Computed values

Compound, Space group, Case, Theory, Volume [Å³ per atom], lab value
CdPbSeTe, R3m, [11-20] axis strained uniaxially by +3%, DFT (PBEsol), 27.9, -
NbTaN2, P-6, biaxially strained by -0.5% in the (0001) plane, DFT (PBEsol), 11.2, -
AlGaIn2Se6, R3, -, DFT (PBEsol), 23.1, -
In4YSc3N8, P3m1, -2% biaxial strain in the (11-20) plane, SevenNet-0 (machine-learned potential), 15.5, -
WSnO5, I4mm, P = 6 GPa, DFT (PBE), 18.1, -
Mo3W2Al, Pm, biaxially strained by -1% in the (100) plane, DFT (PBEsol), 15.2, -
In2AlPAs2, I-4m2, -, DFT-LDA, 24.8, -
AlCoTaTi, Pmmm, -, DFT (PBE), 14.9, -
Zn4CdS5, I-4m2, -, DFT (PBEsol), 20.3, -
PbCdTi2, Pmmm, -, PET-OMAD-S (machine-learned potential), 19.0, -
ScTe, F-43m, -, DFT (PBEsol), 33.5, "ScTe (P63/mmc): volume = 24.71 Å³/atom (293 K, diffraction)"
matlockite-type BiOI, -, -, PBE+D3, 25.0, volume = 24.16 Å³/atom (diffraction)
In4C2Ge, R3m, at 4 GPa, rev-vdW-DF2, 19.4, -
Ir2NbHfO8, C2/m, [001] axis strained uniaxially by +1%, DFT (PBE), 11.7, -
VTiHf2O8, P2, -, DFT (PBEsol), 12.4, -
AlRuLa2O6, P4/mmm, P = 12 GPa, DFT (PBEsol), 10.9, -
Fe2BiScO6, C2/m, -, MACE-MPA-0 (machine-learned potential), 12.1, -
SiO2, I4/mmm, [100] axis strained uniaxially by -3%, DFT (PBEsol), 17.4, unstrained SiO2 (P3221): volume = 12.54 Å³/atom (diffraction)
TiMoSi2, Pmm2, -1.5% biaxial strain in the (001) plane, r2SCAN meta-GGA, 14.4, -
Cd5S3SeTe, Imm2, -, DFT (PBEsol), 27.2, -
Si2GeN4, P21/m, biaxially strained by +2.4% in the (100) plane, DFT (PBEsol), 11.4, -
GeSi7, R3, -, CHGNet 0.3.0 (machine-learned potential), 19.4, -
Cu2RbKO3, R-3m, -, r2SCAN meta-GGA, 23.9, -
W2TaO8, Cmmm, -, DFT (PBE), 11.9, -